DFT results

[SevenNet-0 (machine-learned potential)] PtNi2Si6 (P-3m1): elastic stiffness coefficient c44 = 15.53 GPa, Voigt-Reuss-Hill Poisson ratio ν_VRH = 0.457, longitudinal sound speed in the polycrystalline material = 5.299 km/s, transverse elastic wave velocity in the polycrystal = 1.487 km/s, elastic Debye temperature θ_D = 208.6 K
[r²SCAN] InN: elastic stiffness coefficient c44 = 50.70 GPa, Voigt-Reuss-Hill Poisson ratio ν_VRH = 0.322, Vickers hardness (empirical model) = 8.531 GPa, longitudinal sound speed in the polycrystalline material = 5.604 km/s, transverse elastic wave velocity in the polycrystal = 2.870 km/s, elastic Debye temperature θ_D = 383.1 K [experimental value: Knoop hardness = 1140 kgf/mm² (wurtzite), Debye temperature = 660 K (wurtzite, calorimetric, calorimetry); InN (P63mc): C44 = 55 GPa (film, grazing-incidence inelastic x-ray scattering)]
[PW91] bcc Li: elastic stiffness coefficient c44 = 13.19 GPa, Voigt-Reuss-Hill Poisson ratio ν_VRH = 0.358 [experimental value: C44 = 8.78 GPa (bcc, single crystal, 298 K), Poisson's ratio = 0.36 (bcc, polycrystal, derived from measured elastic moduli)]
[PBE+D3(BJ)] Al3Sb (I4/mmm): elastic stiffness coefficient c44 = 5.50 GPa
[MACE-MPA-0 (machine-learned potential)] CoCu2Al (R3m, No. 160): elastic stiffness coefficient c44 = 50.93 GPa, Voigt-Reuss-Hill Poisson ratio ν_VRH = 0.326, longitudinal sound speed in the polycrystalline material = 5.271 km/s, transverse elastic wave velocity in the polycrystal = 2.679 km/s, elastic Debye temperature θ_D = 388.6 K
[r²SCAN] Co (Fd-3m): elastic stiffness coefficient c44 = 114.5 GPa, largest local magnetic moment (spin contribution) = 2.018 Bohr magnetons, Voigt-Reuss-Hill Poisson ratio ν_VRH = 0.300, longitudinal sound speed in the polycrystalline material = 6.176 km/s, transverse elastic wave velocity in the polycrystal = 3.303 km/s, elastic Debye temperature θ_D = 489.9 K [experimental value: Co (P63/mmc): longitudinal speed of sound = 5.73 km/s (polycrystal); Co (fcc + hcp): Poisson's ratio = 0.32 (polycrystal, cast, mixed 33% fcc and 67% hcp); Co (hcp, P63/mmc): transverse speed of sound = 3.037 km/s (polycrystal), Debye temperature = 445 K; Co (phase not stated): ordered moment = 1.71 μB (for Co, spin moment, 3d plus 4s, neutron diffraction)]
[EAM (force field)] Fe4CoPdNi2 (P4/mmm, No. 123) (remark: doubtful: it relaxed to a cell whose proportions differ from the given one's by over 8%): elastic stiffness coefficient c44 = 107.9 GPa, Voigt-Reuss-Hill Poisson ratio ν_VRH = 0.347, longitudinal sound speed in the polycrystalline material = 5.119 km/s, transverse elastic wave velocity in the polycrystal = 2.479 km/s, elastic Debye temperature θ_D = 363.2 K
[PET-OMat-S (machine-learned potential)] Sn2Si4CGe5 (P3m1): elastic stiffness coefficient c44 = 33.84 GPa, Voigt-Reuss-Hill Poisson ratio ν_VRH = 0.300, Vickers hardness (empirical model) = 4.452 GPa, longitudinal sound speed in the polycrystalline material = 4.796 km/s, transverse elastic wave velocity in the polycrystal = 2.562 km/s, elastic Debye temperature θ_D = 302.6 K
[PET-OMAD-S+D3(BJ) (machine-learned potential)] Cd2HgZnS4 (P3m1, No. 156), ordered, space group P3m1, 30% unlike pairs: elastic stiffness coefficient c44 = 14.98 GPa, highest Γ-point phonon frequency of the simulation cell = 335.5 cm⁻¹, energy difference ΔE with respect to the P3m1 arrangement having 20% dissimilar-atom pairs = 0.755 meV atom⁻¹
[SevenNet-0 (machine-learned potential)] InAlO3 (R3): elastic stiffness coefficient c44 = 53.39 GPa, Voigt-Reuss-Hill Poisson ratio ν_VRH = 0.280, longitudinal sound speed in the polycrystalline material = 6.588 km/s, transverse elastic wave velocity in the polycrystal = 3.641 km/s, elastic Debye temperature θ_D = 539.9 K
[GGA-PBE] wurtzite HgTe (P63mc): elastic stiffness coefficient c44 = 10.61 GPa, Voigt-Reuss-Hill Poisson ratio ν_VRH = 0.332, longitudinal sound speed in the polycrystalline material = 2.626 km/s, transverse elastic wave velocity in the polycrystal = 1.317 km/s, elastic Debye temperature θ_D = 132.0 K [experimental value: HgTe (F-43m): Poisson's ratio = 0.344 (isotropic average of measured elastic constants), longitudinal speed of sound = 2.76 km/s (298 K); HgTe (sphalerite, F-43m): Debye temperature = 142 K (0 K)]
[PET-OMAD-S (machine-learned potential)] Ag3As (P6_3/mmc, No. 194): elastic stiffness coefficient c44 = 9.47 GPa, Voigt-Reuss-Hill Poisson ratio ν_VRH = 0.434, longitudinal sound speed in the polycrystalline material = 3.425 km/s, transverse elastic wave velocity in the polycrystal = 1.169 km/s, elastic Debye temperature θ_D = 150.5 K
[PET-OMAD-S (machine-learned potential)] ZrAgZnC2 (I-4m2, No. 119): elastic stiffness coefficient c44 = 0.97 GPa
[GGA-PBE] WSn2 (P6422): elastic stiffness coefficient c44 = 59.32 GPa, Voigt-Reuss-Hill Poisson ratio ν_VRH = 0.283, longitudinal sound speed in the polycrystalline material = 4.317 km/s, transverse elastic wave velocity in the polycrystal = 2.373 km/s, elastic Debye temperature θ_D = 290.5 K
[GGA-PBE] Sc2YN3 (I4/mmm, No. 139): elastic stiffness coefficient c44 = 142.2 GPa
[SevenNet-0 (machine-learned potential)] Li2IrReO6 (R3, No. 146): elastic stiffness coefficient c44 = 85.36 GPa